crystal; space group; system; experiment; method; remark; IP [eV]
tin platinum sulfide (Sn2PtS6); C2/m; 2D slab, 1L; -; optB86b-vdW; -; 6.45
(101)-oriented Rb2TeBr6 surface; I4/m; t_film = 6.2 Å; -; PBEsol; -; 6.17
NbS2Br2; -; 2D slab; -; PBEsol; -; 5.56
InBi3Sb2Te9; -; 2D slab; -; PBEsol; doubtful; 5.17
CaAs; P-62m; (10-10) surface, 4.5 Å film; -; HSE06; doubtful: this k-mesh is coarse for a metal; 3.06
MoO2Cl2; Cc; sheet, 2 layers; -; r2SCAN+rVV10; -; 8.36
(100)-oriented Tl3SeF surface; P21/m; t_film = 15.2 Å; -; PBEsol; -; 3.73
(11-20)-oriented In4PAsSb2 surface; P3m1; t_film = 11.0 Å; -; r2SCAN+rVV10; -; 4.98
cadmium oxide (CdO); -; (101)-oriented film, ~10 Å thick; -; LDA; -; 6.09
(010)-oriented wolframite-type MoMgO4 surface; -; t_film = 17.1 Å; -; r2SCAN+D3(BJ)-ATM; -; 7.12
CsPbBr3; Cmcm; (100) surface, 6.7 Å film; CsPbBr3 (Pnma): ionisation energy 5.8 eV (film); r2SCAN; -; 4.68
SnGeBi4Te8; Cm; 2D slab, 1L; -; LDA; doubtful; 5.37